Simulation summary

When AlGaIn₂O₆ [P6̄m2, hexagonal] (+2% uniaxial deformation along [0001]) is calculated with HSE06@PBE, the calculated band-gap energy is 3.1 eV.
When Y3Si6N11 [P4bm] (+1.5% biaxial strain in the (001) plane) is calculated with r2SCAN, the lattice constant a is 10.05 angstrom, the unit-cell parameter c is 4.824 angstrom, the ρ_calc is 4.020 g/cm³, the average nearest-neighbor distance is 1.820 angstrom, the shortest Si–neighbor distance in the first coordination shell is 1.688 angstrom and the distance from silicon to the furthest atom in its first coordination sphere is 1.758 angstrom.
We ran LDA on Sb2AlP3 [P-3m1] and found that its average DOS within approximately ±0.2 eV of the Fermi level is 0.351 states/eV per atom.
When Cu₁₁Gd₃B₄ [P6/mmm, hexagonal] is calculated with PBE+U, the lattice constant a is 5.223 angstrom and the unit-cell parameter c is 10.23 angstrom.
We ran r2SCAN on AgMn3F7 [Imma] and found that its highest spin magnetic moment among all atomic sites is 4.620 μB.
When HfTa2C3 [P-3m1] is calculated with revPBE (remark: doubtful: it includes the strain energy of another functional's geometry), the heat of formation is -0.8 eV per atom.
We ran GFN1-xTB (tight binding) on SnGe₇ [Cm, monoclinic] (at 1 gigapascals) and found that its calculated band-gap energy is 0.0 eV. Experimentally, SnGe7 (alloy, Fd-3m) has a band gap of 0.44 eV (film, 295 K, micro-photoluminescence peak of the direct band-edge emission).
We ran r2SCAN on V3Al2N [P4132] and found that its lattice constant a is 6.593 angstrom, its ρ_calc is 5.118 g/cm³, its average nearest-neighbor distance is 2.186 angstrom, its shortest Al–neighbor distance in the first coordination shell is 2.441 angstrom and its distance from aluminum to the furthest atom in its first coordination sphere is 2.816 angstrom.
We ran r2SCAN on Ac2ZnPb [Fm-3m] and found that its V/N is 33 Å³/atom.
When Mo6TlSe8 [R-3] is calculated with vdW-DF-cx, the heat of formation is -0.5 eV per atom.
When Mo₄W₂TaTi [R3̄m, rhombohedral] is calculated with SevenNet-0 (machine-learned potential), the V/N is 16 Å³/atom.
We ran PBEsol on γ-Si3N4 [Fd-3m] and found that its V/N is 8 Å³/atom. When Si3N4 (P63/m) is measured, the volume is 10.40 Å³/atom (295 K, diffraction).
We ran PET-OMAD-S (machine-learned potential) on B2 KCl [Pm-3m] and found that its total energy with respect to the NaCl-type structure is 53.40 meV/atom.
When rhenium(VI) chloride [R3̄, rhombohedral] (-1% uniaxial deformation along [0001]) is calculated with r²SCAN+rVV10, the lattice constant a is 5.941 angstrom, the unit-cell parameter c is 16.08 angstrom, the ρ_calc is 4.043 g/cm³, the average nearest-neighbor distance is 2.283 angstrom, the shortest Cl–neighbor distance in the first coordination shell is 2.283 angstrom and the distance from chlorine to the furthest atom in its first coordination sphere is 2.283 angstrom.
When Sn₂Ni₂Cu₃Ag [Pm, monoclinic] (+1% isotropic strain within the (001) plane) is calculated with PBEsol, the distance from nickel to the furthest atom in its first coordination sphere is 2.901 angstrom and the (001) out-of-plane strain is -1.044 %.
We ran HSE06 on a sheet of Sn4S4Te3Se and found that its calculated band-gap energy is 0.0 eV.
When NiAs-type IrSn [P63/mmc] is calculated with LDA (VWN), the calculated band-gap energy is 0.0 eV.
We ran HSE06@PBE on a 2D slab of W₂Se₃S (in-plane strain: -2%, biaxial) and found that its calculated band-gap energy is 2.1 eV.
We ran HSEsol on ScInN2 [R-3m] and found that its calculated band-gap energy is 2.1 eV.
We ran PBE on W2Co3P [P63/mmc] and found that its V/N is 12 Å³/atom.
We ran SevenNet-l3i5 (machine-learned potential) on gallium(III) antimonide and found that its compression modulus is 25 GPa. In the lab, it shows a bulk modulus of 56 GPa (zincblende).
We ran PET-OMat-S+D3(BJ) (machine-learned potential) on cubic boron monoarsenide [F4̄3m, cubic] and found that its V/N is 14 Å³/atom. In the lab, it shows a volume of 13.63 Å³/atom (diffraction).
We ran SevenNet-0 (machine-learned potential) on HgZnSe2 [P3m1] (-0.8% biaxial strain in the (0001) plane) and found that its V/N is 27 Å³/atom.
We ran PBEsol on AlInO₃ [Cm, monoclinic] (+1.6% isotropic strain within the (010) plane) and found that its electron effective mass m* is 0.25 m₀.